According to DFT (r2SCAN), Sn3Si3C2Ge4 in Pmm2 has a longest center-to-vertex distance in the Ge coordination polyhedron of 2.579 Å.

At the non-SCC DFTB (tight binding) level, quartz (SiO2) in #154 (at p = 6 GPa) shows a mean atomic volume of 10.7 Å³ per atom. Experimentally, SiO2 (P3221) at ambient pressure has a volume of 12.55 Å³/atom (diffraction).